{"compound": "lacunar spinel Ta4GaSe8", "system": "neutral Ga-on-Se antisite defect (3-fold site), 26-atom cell, from the pure elements", "method": "SevenNet-l3i5 (machine-learned potential)", "formation energy [eV]": 1.91}
{"compound": "TiZrHfN3", "space_group": "P3m1", "system": "neutral Zr-on-Ti antisite defect, 24-atom cell", "method": "DFT (r2SCAN)", "mean outward shift of the defect site's first shell of neighbours [Å]": 0.050, "largest shift of a host atom [Å]": 0.058}
{"compound": "BaSeS3", "space_group": "P2_1/m", "system": "(100) surface, 5.4 Å film", "method": "DFT-PBEsol", "surface energy [J/m2]": 0.27}
{"compound": "cobalt gallate", "space_group": "I4_1/amd", "system": "Sb on the Co site, 1 in 4", "method": "DFT-PBE", "substitution energy [eV]": 1.66}
{"compound": "MoHfN2", "space_group": "P3", "system": "neutral Mo monovacancy (3-fold site), 36-atom cell", "method": "DFT-PBEsol", "density of states within about 0.4 eV of the Fermi level [states/eV per atom]": 0.273}
{"compound": "cesium graphite", "space_group": "P6/mmm", "system": "(10-10) surface, 4.3 Å film", "method": "DFT-PBEsol", "work function [eV]": 4.20}
{"compound": "ordered Mg0.4Cd0.4Hg0.2Te", "space_group": "R3m", "method": "DFT-PBEsol", "formation energy [eV/atom]": -0.50}
{"compound": "HfZrO4", "space_group": "I-4m2", "system": "Y substituting for Zr, 20% Y", "method": "DFT (LDA)", "net spin moment of the cell [μB]": 0.999, "largest spin moment on one atom [μB]": 0.107}
{"compound": "Ag3Zn", "space_group": "P6_3/mmc", "system": "(0001) surface, 4.6 Å film", "method": "WC", "computed band gap [eV]": 0.00}
{"compound": "ordered SnSSe0.5Te0.5", "system": "free-standing 2D crystal", "method": "LAK", "remark": "doubtful", "ionization energy [eV]": 5.11}
{"compound": "SnCu3", "space_group": "Pmmn", "system": "(100) surface, 4.3 Å film", "method": "DFT-PBE", "mean distance to the nearest neighbour [Å]": 2.634, "distance between the film's outermost nuclei [Å]": 2.693, "shortest distance between two atoms [Å]": 2.568}
{"compound": "cobalt monoboride", "system": "thin (010)-oriented layer, about 11 Å thick", "method": "DFT-PBE", "density of states within about 0.2 eV of the Fermi level [states/eV per atom]": 0.529}
{"compound": "D88 pentatitanium trisilicide", "system": "neutral Ti-on-Si antisite defect, 32-atom cell", "method": "DFT-PBEsol", "mean outward shift of the defect site's first shell of neighbours [Å]": 0.017, "largest shift of a host atom [Å]": 0.192}
{"compound": "In3PAs2", "space_group": "I-4m2", "system": "(100) surface, 8.5 Å film", "method": "hybrid DFT (HSE06)", "computed smallest direct gap [eV]": 1.617, "experimental value": "bulk In3PAs2 (alloy, F-43m): band gap 0.7 eV (0 K, transmission edge and photoluminescence)"}
{"compound": "CdCl2-type nickel chloride", "space_group": "R-3m", "system": "free-standing 2D crystal, 3 layers", "method": "PBE+D3(BJ)", "largest spin moment on one atom [μB]": 1.473}
{"compound": "ordered NbAs0.5P0.5", "space_group": "Cc", "system": "neutral P monovacancy (site 1 of 2), 32-atom cell, from the pure elements", "method": "DFT (r2SCAN)", "formation energy [eV]": 4.68}